DFT results

Ti2Si5C7 (space group R3m), (0001) in-plane biaxial strain of -2.25%, no out-of-plane cell relaxation by HSE → calculated minimum direct energy gap 1.796 eV
AuI (space group Cmcm) by HSE06+D3(BJ) → calculated minimum direct energy gap 3.237 eV, modulus of rigidity (Hill average) 8.94 GPa, E_Hill 22.79 GPa, VRH Poisson's ratio 0.274
CBrN (space group Pmmn) by GW (G0W0@r²SCAN) → calculated minimum direct energy gap 8.735 eV
Ra2SrAl2As4 (space group C2/m) by r²SCAN → calculated minimum direct energy gap 0.705 eV
Cs2PbO2 (space group P-1) by OFR2 → calculated minimum direct energy gap 1.857 eV
ordered GaP0.5As0.5 (space group Cm), (010) in-plane biaxial strain of +3%, no out-of-plane cell relaxation by evGW0@r²SCAN → calculated minimum direct energy gap 1.623 eV [measured: GaP0.5As0.5 (alloy, F-43m): smallest direct gap = 2.04 eV (polycrystal, 1e+17 carriers per cm³, 300 K, electroreflectance)]
hcp Ar by LDA (VWN) → calculated minimum direct energy gap 8.117 eV [measured: Ar (fcc, Fm-3m): band gap = 14.15 eV]
MgY2HfO6 (space group R-3) by r²SCAN0 → calculated minimum direct energy gap 7.344 eV
Cs2PbHgCl6 (space group Fm-3m), uniaxial [111] strain of -3.6%, laterally clamped by GGA-PBEsol → calculated minimum direct energy gap 2.157 eV
C7H6N2O8 (space group C2) by HSE06+D3(BJ) → calculated minimum direct energy gap 3.518 eV
CsRbPtH4 (space group I-4m2) by mTASK → calculated minimum direct energy gap 5.109 eV
scheelite-type PbWO4, uniaxial [001] strain of +1% by r²SCAN → calculated minimum direct energy gap 3.707 eV [measured: unstrained PbWO4 (I41/a): optical gap = 3.8 eV (Urbach fit of room-temperature absorption edge)]